Simulation summary

Sn in P63/mmc
functional: PET-OMAD-S (machine-learned potential)
atomic volume: 34.8 Å³ per atom
experimental value: Sn (I41/amd): volume 27.06 Å³/atom (298 K, diffraction)

Ge2SSe in Pmn21, -1.5% biaxial strain in the (010) plane
functional: rev-vdW-DF2
distance from germanium to the furthest atom in its first coordination sphere: 2.611 Å
lattice strain Δd/d0 of the (010) planes: 0.466 %